With SG4, we obtain for Ru2Ga2Ge in P-3m1, trigonal (in the Co2Ga2Ge lattice) a calculated E_g of 0.0 eV.

With r²SCAN, we obtain for manganese aluminum boride MAB phase (-1% strain applied along the [001] axis) a calculated E_g of 0.0 eV. In the lab, unstrained Mn2AlB2 (Cmmm) shows a band gap of 0 eV (metallic, no gap).

With HSE06, we obtain for LiCrSe2 in P-3m1 a calculated E_g of 1.5 eV.

Calculations on C38H22 in P21/c (at 2 GPa) with DD-r2SCANH yield a calculated E_g of 2.1 eV.